First-principles data

- orthorhombic BrHgRb2 [Cmcm]: r2SCAN+rVV10 volume 41.9 Å³ per atom
- tetragonal Ni4Sn6Y [I-42m]: r2SCAN volume 19.4 Å³ per atom
- tetragonal Ba2Bi2O5 [P4/mmm]: r2SCAN volume 18.1 Å³ per atom
- SrSi [Pnma]: r2SCAN volume 27.6 Å³ per atom; vs measured: SrSi (Cmcm): volume = 27.64 Å³/atom (diffraction)
- orthorhombic CuIn5Pd6 [Immm]: r2SCAN volume 16.7 Å³ per atom
- orthorhombic Ba3GaGe3 [Imm2]: r2SCAN volume 30.8 Å³ per atom
- monoclinic O19Re4Sr7 [C2/m]: r2SCAN volume 13.1 Å³ per atom; vs measured: volume = 13.08 Å³/atom (diffraction)
- orthorhombic AgCl2Fr [Cmcm]: r2SCAN+rVV10 volume 29.9 Å³ per atom
- Na3Ce2AcS6 [C2/m]: r2SCAN+rVV10 volume 25.3 Å³ per atom
- monoclinic AsHRb2Zn [P21/m]: r2SCAN+rVV10 volume 27.7 Å³ per atom
- hexagonal SiZr2 [P-62m]: r2SCAN volume 19.8 Å³ per atom; vs measured: SiZr2 (I4/mcm): volume = 19.29 Å³/atom (diffraction)
- tetragonal CuGe3La2Pt4 [P-4m2]: r2SCAN volume 19.2 Å³ per atom
- tetragonal IrRhY2 [P4/mmm]: r2SCAN volume 19.9 Å³ per atom
- cubic In2LiPd [Fm-3m]: r2SCAN volume 17.6 Å³ per atom
- tetragonal CInScTi2 [P4/mmm]: r2SCAN volume 16.3 Å³ per atom
- orthorhombic CaNiO9P2Sn [Pnma]: r2SCAN+U volume 12.6 Å³ per atom
- Rb3KSb2O5 [Cm]: r2SCAN volume 23.3 Å³ per atom
- monoclinic BrF4Tl5 [C2/m]: r2SCAN+rVV10 volume 23.2 Å³ per atom
- tetragonal Na4Se4Sn [P-421c]: r2SCAN+rVV10 volume 26.4 Å³ per atom
- triclinic Mg6Ni [P-1]: r2SCAN volume 19.6 Å³ per atom
- Li2MgPdF6 [P1]: r2SCAN volume 11.3 Å³ per atom
- cubic Cs2H6NaSc [Fm-3m]: r2SCAN volume 18.2 Å³ per atom
- tetragonal LaRhSr2 [P4/nmm]: r2SCAN volume 39.8 Å³ per atom
- hexagonal AsTeZr2 [P63/mmc]: r2SCAN volume 22.7 Å³ per atom
- orthorhombic S4Sn2U [Pbam]: r2SCAN+rVV10 volume 28.7 Å³ per atom
- hexagonal CInTa2 [P63/mmc]: r2SCAN volume 15.5 Å³ per atom
- orthorhombic AuCeKSe3 [Cmcm]: r2SCAN+rVV10 volume 27.0 Å³ per atom
- ScCoSb [P63mc]: r2SCAN volume 18.2 Å³ per atom
- tetragonal Cs2F6Ru [I4/mmm]: r2SCAN volume 20.5 Å³ per atom
- orthorhombic AcBa3S4 [Cmmm]: r2SCAN+rVV10 volume 31.1 Å³ per atom
- triclinic Ca3K2O10Si3 [P-1]: r2SCAN volume 13.6 Å³ per atom
- orthorhombic K2S2Se [Cmc21]: r2SCAN+rVV10 volume 27.1 Å³ per atom